formula  symmetry  system  experiment  method  remark  result
HgSbTe2  P-6m2  -  -  SevenNet-0 (machine-learned potential)  -  cell volume per atom 37.9 Å^3/atom
PbGePAs  R3m, rhombohedral  -  -  rev-vdW-DF2  -  cell volume per atom 24.6 Å^3/atom
Al4P2AsSb  P-42m, tetragonal  -  -  SevenNet-0 (machine-learned potential)  -  bulk modulus B 75 GPa
Cu2PbSnTe4  I-4  -  -  PBE+D3  -  D(E) averaged from about 0.2 eV below to about 0.2 eV above EF 0.512 states/eV per atom
NiAs  P6_3/mmc, hexagonal  starting from the wurtzite structure  volume = 14.07 Å³/atom (diffraction)  GGA-PBE  -  cell volume per atom 17.3 Å^3/atom
SnZnO2  I4mm, tetragonal  -  -  SevenNet-l3i5+D3(BJ) (machine-learned potential)  -  lowest zone-center optical phonon frequency (negative if imaginary) 129.7 cm^-1
AlIn3P2As2  R3m, rhombohedral  -0.75% [1-100] uniaxial strain  -  GGA-PBE  -  reciprocal of the direction-averaged inverse hole effective mass 0.083 m_e; ΔE vs. the undeformed cell 0.399 meV per atom; σ_uniaxial (tensile > 0) -0.630 GPa
VTaCSi  R3m, rhombohedral  ε_biax = +1.5% in the (0001) plane  -  GGA-PBE  -  cell volume per atom 13.2 Å^3/atom
TiZrO4  P-4m2, tetragonal  -  TiZrO4 (alloy, Pbcn): band gap = 3.65 eV (diffuse reflectance at room temperature)  HSE  -  calculated bandgap energy 3.93 eV
CuCo3  Pmmm, orthorhombic  -  -  GGA-PBEsol  -  cell volume per atom 10.6 Å^3/atom
SnGeSe2  Cmc21  -  -  rev-vdW-DF2  -  calculated minimum direct energy gap 0.340 eV
Al10CoMo  R-3, rhombohedral  ε_biax = +0.8% in the (0001) plane  -  LDA  -  calculated bandgap energy 0.00 eV
hcp La  -  -  La (Fm-3m): volume = 37.13 Å³/atom (diffraction)  optB88-vdW  -  cell volume per atom 36.6 Å^3/atom
V8Ni3Co  Pm-3m, cubic  -  -  GGA-PBE  -  formation energy per atom 0.43 eV atom⁻¹
AlIn2P3  P3m1, trigonal  +1.6% strain along the [0001] axis, no transverse cell relaxation  -  GGA-PBE  -  nearest-neighbor distance averaged over all atoms 2.486 Å; shortest In–X distance (X in the first shell) 2.549 Å; maximum first-shell bond length around indium 2.608 Å
CaCl2  -  sheet, +1.2% biaxial strain in its plane  -  LDA  -  calculated bandgap energy 5.57 eV
TlSc3N  Pm-3m, cubic  -  -  GGA-PBEsol  -  formation energy per atom -1.20 eV atom⁻¹
NiPS3  C2/m, monoclinic  sheared by +4.5% between the [100] and [010] axes  -  PBE+D3(BJ)  -  magnetic moment 0.00 Bohr magnetons per atom
AlIn2Sc2N5  R3m, rhombohedral  -  -  PET-OMAD-S (machine-learned potential)  without LO-TO splitting  maximum zone-center phonon frequency (no LO-TO splitting) 655 cm^-1
L12 Zn3Nb  -  -  -  GGA-PBE  -  elastic constant C44 89.64 GPa; νH 0.253; polycrystalline longitudinal elastic wave velocity vl 5.287 km/s; polycrystalline shear wave velocity 3.042 km/s; Debye characteristic temperature from elastic data 405.6 K
Sr6CN2Te  P4/mmm, tetragonal  at p = 4 GPa  -  HSE06@PBE  -  calculated bandgap energy 0.78 eV
InSc2YN4  I-4m2, tetragonal  -  -  r²SCAN  without LO-TO splitting  maximum zone-center phonon frequency (no LO-TO splitting) 521 cm^-1
Si3Ge2Sn  P3m1, trigonal  +1% [0001] uniaxial strain  -  GFN1-xTB (tight binding)  -  cell volume per atom 24.2 Å^3/atom
SnSi2Ge3  Cc, monoclinic  -  -  GGA-PBE  -  cell volume per atom 24.3 Å^3/atom